Computed values

* SnO2 (space group Ama2): HSE06+BSE exciton binding energy (lowest direct state) 1.080 eV, E_opt (first bright exciton) 2.938 eV, real part of the complex refractive index at 589 nm with excitonic effects 1.926; vs expt.: SnO2 (P42/mnm): exciton binding 0.03 eV (from the exciton spectra); SnO2 (rutile, P42/mnm): refractive index 2 (approximate)